DFT results

LiAuAt2 (space group P3m1) / HSE06 / V/N: 36.8 A^3/atom
Cu3AuAg8 (space group #12) / PBEsol / V/N: 15.4 A^3/atom
rocksalt PbSe (space group #225), 6 GPa / PET-MAD-S 1.6 (machine-learned potential) / V/N: 26.8 A^3/atom [experiment: PbSe (Fm-3m) at ambient pressure: volume = 28.71 Å³/atom (diffraction)]
Hf2CGe (space group #160) / MACE-MPA-0 (machine-learned potential) / V/N: 16.0 A^3/atom
HgCl3 (space group #5) / PBEsol (remark: doubtful) / V/N: 31.4 A^3/atom
Ca2AgGa (space group Fm-3m) / SevenNet-0 (machine-learned potential) / V/N: 25.4 A^3/atom
CaMnS2O8 (space group #12) / HSE06 / V/N: 13.2 A^3/atom
RuNi2AgAl4 (space group #123) / HISS+SOC / V/N: 13.0 A^3/atom